[PBE] orthorhombic CeAu4Si2 (cerium gold silicide) (Cmmm): longest distance from Si to its first shell of neighbours = 2.524 Å
[r2SCAN] CuPt-ordered Ga2AsSb, [0001] axis strained by +3%, remaining dimensions unchanged: energy relative to the unstrained cell = 8.588 meV/atom, uniaxial stress, positive in tension = 3.600 GPa
[HSE06] trigonal Cu2GaAlO4 (copper gallium aluminum oxide) (P-3m1): calculated band gap = 2.9 eV; vs measured: CuAl0.5Ga0.5O2 (alloy, R-3m): band gap = 2.84 eV (optical absorption)
[PBE+U] NiTiF6 (Fm-3m): shear modulus (Hill average) = 33.65 GPa, Young's modulus (Hill average) = 88.40 GPa, elastic constant C11 = 193.0 GPa, elastic constant C12 = 22.12 GPa, elastic constant C44 = 15.91 GPa, largest spin moment on one atom = 1.820 μB
[B3LYP] rock-salt YN (Fm-3m), -0.8% uniaxial strain along [110]: calculated smallest direct gap = 2.037 eV; vs measured: unstrained YN (Fm-3m): smallest direct gap = 1.45 eV (powder, optical absorption edge)
[MACE-MPA-0 (machine-learned potential)] Cd3SSeTe (P3m1): volume = 31 Å³ per atom
[GFN1-xTB (tight binding)] Ga6AlP3As4 (R3m), +2% biaxial strain in the (0001) plane, other dimensions held: energy relative to the unstrained cell = 8.323 meV/atom, mean in-plane stress, positive in tension = 2.755 GPa
[HSE06] monoclinic SnSi2O6 (C2): calculated smallest direct gap = 5.426 eV
[PET-OMat-S (machine-learned potential)] NdCoB2 (Pmn21): lowest optical phonon at the zone centre (negative if imaginary) = 33.71 cm⁻¹
[r2SCAN+D3(BJ)] tetragonal LiOH (P4/nmm), biaxially strained by +2% in the (001) plane (remark: doubtful: two programs disagree under rev-vdW-DF2): lattice constant c = 3.960 Å; vs measured: unstrained LiOH (PH4I type (B10), P4/nmm): a = 3.55, c = 4.33 Å
[r2SCAN] PbSi4C5 (R3m), -2.4% biaxial strain in the (0001) plane: electron effective mass = 0.39 electron masses
[PBEsol] monoclinic MnFe3Co4 intermetallic (Cm), biaxially strained by +2.4% in the (001) plane (remark: doubtful): density of states within about 0.2 eV of the Fermi level = 0.982 states/eV per atom
[PBE] orthorhombic RuAsP (Pmn21), under uniaxial strain of -2.25% in the [001] direction: volume = 16 Å³ per atom
[r2SCAN] cubic Bi3ZnN (bismuth zinc nitride) (Pm-3m): density of states within about 0.2 eV of the Fermi level = 0.530 states/eV per atom
[CHGNet 0.3.0 (machine-learned potential)] As2Te3, sheet, +0.8% biaxial strain in its plane (remark: without LO-TO splitting): highest zone-center phonon = 193 cm⁻¹
[SevenNet-0 (machine-learned potential)] MgSe (P63mc): volume = 27 Å³ per atom
[PBE] orthorhombic Pb2ZrTiO6 (lead zirconium titanium oxide) (Pmm2), (010) biaxial strain, ε∥ = +2.4%, ε⊥ = 0 (remark: doubtful): hole mass (harmonic mean over directions) = 0.633 m_e
[PBEsol] orthorhombic Ga4PAs3 (Amm2): density = 5.047 g/cm³, mean distance to the nearest neighbour = 2.405 Å, lattice constant a = 3.965 Å, lattice constant b = 7.926 Å, lattice constant c = 11.19 Å, mean distance from the Ga site to its 4 nearest neighbours = 2.426 Å
[SevenNet-l3i5 (machine-learned potential)] rhombohedral ScGaAl2O6 (scandium gallium aluminum oxide) (R3), R3 configuration, 38% heteroatomic pairs: formation energy = -2.8 eV per atom
[PBE] cubic CsPbCl3 (Pm-3m), at a pressure of 2 GPa: volume = 35 Å³ per atom; vs measured: CsPbCl3 (Pm-3m) at ambient pressure: volume = 35.22 Å³/atom (diffraction)
[PBEsol] orthorhombic Na4Au2CS (Amm2): volume = 19 Å³ per atom
[PBE+D3(BJ)] rhombohedral AsSbSeTe2 (R3m): volume = 27 Å³ per atom
[LDA (VWN)] cubic TaN (tantalum nitride) (Fm-3m), in the CrN lattice: calculated band gap = 0.0 eV; vs measured: unstrained TaN (NaCl type, Fm-3m): band gap = 0 eV (a metal, no gap)
[PBE] cubic Na2WSe4 (sodium tungsten selenide) (Fd-3m): formation energy = -0.6 eV per atom